First-principles data

compound & symmetry & method & result & experimental value \\
\hline
AlB2-type CrB$_{2}$ & - & r2SCAN+D4 & spin moment of Cr 1.85 μB & ordered moment = 0.5 μB (for Cr, in a cycloidal order, by neutron scattering, on a very thin sample) \\
CrF$_{2}$ & P2$_{1}$/c & AM05 & spin moment of Cr 3.03 μB & ordered moment = 3.96 μB (distorted rutile, for Cr) \\
MgCr$_{2}$O$_{4}$ & Fd$\bar{3}$m & revTPSS & spin moment of Cr 2.35 μB & ordered moment = 2.2 μB (spinel, for Cr) \\
Cr$_{3}$C$_{2}$ & Pnma & r2SCAN & spin moment of Cr 1.64 μB; spin moment of C 0.08 μB & - \\
Cr23C6 & Fm-3m & RPBE & spin moment of Cr 0.00 μB & - \\
Cr$_{5}$B$_{3}$ & I4/mcm & HSE06 & spin moment of Cr 2.32 μB & - \\
Cr$_{3}$B$_{4}$ & Immm & optB88-vdW & spin moment of Cr 0.00 μB & - \\
A15 Cr$_{3}$Si & - & OFR2 & spin moment of Cr 0.00 μB & - \\
Cr$_{5}$Ge$_{3}$ & I4/mcm & vdW-DF-cx & spin moment of Cr 0.46 μB & - \\
Cr & Im$\bar{3}$m & vdW-DF2 & spin moment of Cr 1.12 μB & ordered moment = 0.4 μB (bcc, for Cr, approximate) \\
orthorhombic CrAs & - & revPBE+D3 & spin moment of Cr 1.86 μB; spin moment of As 0.01 μB & ordered moment = 1.7 μB (MnP type, for Cr) \\
1T-CrTe$_{2}$ & P$\bar{3}$m1 & r2SCAN0 & spin moment of Cr 3.39 μB & - \\